crystal  space group  case  functional  remark  result  experiment
MnPd  #221  at 10 GPa  GGA-PBEsol  -  mean atomic volume 14 Å³ per atom  MnPd (Pm-3m) at ambient pressure: volume = 15.63 Å³/atom (diffraction)
Ga<sub>2</sub>Sr  #191  -  rev-vdW-DF2  without LO-TO splitting  ω<sub>max</sub>(Γ) 221 cm⁻¹  -
CuK<sub>2</sub>AsCl<sub>6</sub>  #225  -  SevenNet-l3i5 (machine-learned potential)  without LO-TO splitting  ω<sub>max</sub>(Γ) 272 cm⁻¹  -
Cd<sub>3</sub>SeTe<sub>2</sub>  #119  -  GGA-PBEsol  -  cell length a 4.513 angstrom; c lattice constant 18.95 angstrom; ρ<sub>calc</sub> 5.780 g/cm^3; average nearest-neighbor distance 2.734 angstrom  -
AlGa2PAs2  Imm2  -  GGA-PBE  -  hole effective mass (harmonic mean over directions) 0.156 m₀; polycrystalline shear modulus in the Voigt-Reuss-Hill approximation 43.31 GPa; aggregate Young's modulus Y (VRH) 107.3 GPa; VRH Poisson's ratio 0.238; Vickers hardness predicted by an empirical model 6.540 GPa  -
Pb<sub>6</sub>SSe<sub>5</sub>  #10  -  SevenNet-l3i5 (machine-learned potential)  -  mean atomic volume 30 Å³ per atom  -
AgLi<sub>2</sub>F<sub>4</sub>  #65  -  GGA-PBE  -  mean atomic volume 13 Å³ per atom  -
TiSiS<sub>2</sub>  #25  +1% uniaxial strain along [100]  LDA  -  mean atomic volume 16 Å³ per atom  -
VS<sub>2</sub>  -  isolated sheet  r²SCAN  -  workfunction 5.5 eV  -
Na<sub>2</sub>H<sub>2</sub>SbCl  #6  at 1 GPa  GGA-PBE  doubtful  electron band mass 0.13 m₀  -
GaSe  -  isolated sheet  GGA-PBEsol  without LO-TO splitting  ω<sub>max</sub>(Γ) 313 cm⁻¹  -
CaFe2PAs  I4mm  -  LDA  -  D(E) averaged from about 0.2 eV below to about 0.2 eV above E<sub>F</sub> 0.460 states/eV per atom  -
ordered Sn<sub>1.5</sub>Ge<sub>1.5</sub>N<sub>4</sub>  #166  +0.75% biaxial strain in the (0001) plane  GGA-PBEsol  -  computed VBM–CBM gap 0.8 eV  -
GaSc<sub>2</sub>BiN<sub>4</sub>  #12  -  GGA-PBEsol  -  formation enthalpy -0.7 eV atom⁻¹  -
Mg2Sn2S3Se  Pm  -  MACE-MPA-0 (machine-learned potential)  -  bulk modulus B<sub>0</sub> 58 GPa  -
CoAu2InSn  P3m1  -  GGA-PBE  -  mean atomic volume 21 Å³ per atom  -
Zn<sub>2</sub>CaP<sub>2</sub>  #164  -1% biaxial strain in the (0001) plane  SCAN  -  hole effective mass (harmonic mean over directions) 0.242 m₀; strain-induced change in total energy 2.386 meV per atom; avg. in-plane stress (+ = tension) -1.956 GPa  -
NbMnSi<sub>2</sub>  #4  +0.8% uniaxial strain along [010]  GGA-PBEsol  -  net spin moment 0.3 μB/atom  -
Ag2SiF6  Fm-3m  -  GGA-PBEsol  -  electron band mass 0.47 m₀  -
MgZnO2  P3m1  +2% biaxial strain in the (10-10) plane, other dimensions held  GGA-PBE  -  static dielectric constant ε<sub>0</sub> 8  -
Al<sub>2</sub>AgNi  #160  -  EAM (force field)  doubtful: it relaxed to a cell whose proportions differ from the given one's by over 8%  bulk modulus B<sub>0</sub> 107 GPa  -
ordered Ga<sub>0.5</sub>Al<sub>0.5</sub>P  #160  on the lattice of GaAlAs2  GGA-PBEsol  -  polycrystalline shear modulus in the Voigt-Reuss-Hill approximation 43.34 GPa; aggregate Young's modulus Y (VRH) 98.85 GPa; stiffness matrix element C11 108.5 GPa; stiffness matrix element C12 17.18 GPa; stiffness matrix element C13 11.61 GPa  -
Pt4S3Se3Te2  Pm  -  GGA-PBEsol  -  D(E) averaged from about 0.4 eV below to about 0.4 eV above E<sub>F</sub> 0.422 states/eV per atom  -
AgSi<sub>3</sub>  #194  -  GGA-PBE  doubtful  D(E) averaged from about 0.2 eV below to about 0.2 eV above E<sub>F</sub> 0.368 states/eV per atom  -
HfZrS4  P-3m1  on the lattice of HfTiS4  PET-OMat-S+D3(BJ) (machine-learned potential)  -  bulk modulus B<sub>0</sub> 61 GPa  -
ordered Ge<sub>0.75</sub>Si<sub>0.25</sub>  #12  +2% uniaxial strain along [001]  MACE-MPA-0 (machine-learned potential)  -  strain-induced change in total energy 3.194 meV per atom; axial stress under uniaxial loading (tensile positive) 2.261 GPa  -
ordered Hf<sub>0.125</sub>Ti<sub>0.875</sub>Si  #6  +0.5% uniaxial strain along [010]  MACE-MPA-0 (machine-learned potential)  -  strain-induced change in total energy 0.217 meV per atom; axial stress under uniaxial loading (tensile positive) 0.935 GPa  -
Pd4GeSi3  Pm  -1% biaxial strain in the (010) plane  r²SCAN  -  D(E) averaged from about 0.2 eV below to about 0.2 eV above E<sub>F</sub> 0.227 states/eV per atom; strain-induced change in total energy 1.826 meV per atom; avg. in-plane stress (+ = tension) -1.938 GPa  -
Ga<sub>3</sub>In<sub>4</sub>P<sub>6</sub>As  #8  -  r²SCAN  -  hole effective mass (harmonic mean over directions) 0.179 m₀  -
rhombohedral perovskite CsGeCl<sub>3</sub>  -  +1.5% biaxial strain in the (0001) plane, other dimensions held  GGA-PBE  doubtful  relative permittivity ε<sub>r</sub> (electronic contribution, averaged over directions) 3.488; polarization-averaged long-wavelength refractive index 1.868  -
ZrGe<sub>2</sub>SiO<sub>8</sub>  #71  -  SevenNet-l3i5+D3(BJ) (machine-learned potential)  -  E − E(Cmm2 ordering) 8.533 meV per atom  -
cubic AlLaO<sub>3</sub>  #221  -3% uniaxial strain along [111]  PET-OMAD-S (machine-learned potential)  -  softest optical mode frequency at q = 0 (negative if unstable) 46.21 cm⁻¹  -